Calculated properties

ZrN(10-11) [P6₃/mmc] | DFT (LDA) | workfunction: 3.32 eV [expt.: ZrN (Fm-3m): work function = 3.9 eV]
Nb₂Au₂C(0001) [P-3m1] | DFT-r2SCAN | surface energy γ: 0.98 J/m2
Hf₃Bi₂ [I4/mmm] | optB86b-vdW | average volume per atom: 24.2 Å^3/atom
Cs₂LiGe₃As [R3m] | the study of doping limits (r2SCAN, against HSE06's band edges) | p-type doping limit relative to the valence band maximum: 0.40 eV | n-type Fermi-level pinning position below the conduction band edge: 0.46 eV | doping limit (lesser of n-type and p-type): 0.40 eV
ThCr2Si2-type SrCo₂Si₂(001), alternative termination, non-spin-polarized | DFT-r2SCAN | surface energy γ: 1.22 J/m2
alpha-CaAlF₅ | DFT-r2SCAN | E_f: -4.03 eV/atom
Li3SrCaPN4 [P21] | DFT-HSE06 | average volume per atom: 12.1 Å^3/atom
2H-WSeS | DFT-HSE06 | theoretical minimum direct band gap: 2.09 eV | theoretical band gap with SOC: 1.57 eV [expt.: WSeS (P3m1): optical gap = 1.9 eV (film, 1 layer, 0 K, photoluminescence); WSeS (alloy, P63/mmc): optical gap = 1.77 eV (1 layer, micro-photoluminescence peak)]
Sc₂Te₃ [P2/m] | r2SCAN+rVV10 | average surface energy of the equilibrium crystal shape: 0.47 J/m2 | fraction of the Wulff shape covered by the predominant {hkl} family: 33 % | flatness of the equilibrium crystal shape: 1.36 | elongation of the Wulff shape: 1.2 | Wulff shape sphericity Ψ: 0.85 | formation energy E_f of 5 nm NPs: -1.289 eV/atom
Mg4Ta6Mo6In2C9 [C2/m] | DFT-r2SCAN | average volume per atom: 14.0 Å^3/atom
Zr₂O₃(111) [P-4m2] | DFT-r2SCAN | workfunction: 1.60 eV
Zr₃Nb₂Ga₃B(11-20) [P6₃/mcm] | DFT-r2SCAN | workfunction: 4.25 eV
Cs6Li5AlAs2Te2Se2 [Pccm], (010) surface | band alignment in G0W0 (on r2SCAN's bands) | G0W0 ionization potential: 2.56 eV | depth of the G0W0 conduction band minimum below the vacuum level at the most stable surface: -0.38 eV
IrSiS [P2₁/c], element: Si | r2SCAN, initial state alone | average Si 2p3/2 binding energy in the initial-state approximation: 98.68 eV | initial-state ΔEB of Si 2p3/2 (max − min over sites): 0.00 eV
AgGa3Te5 [P213] | r2SCAN+rVV10 | theoretical E_gap: 0.72 eV
CaPbS₂ [Cmmm] | DFT-HSE06 | theoretical minimum direct band gap: 2.82 eV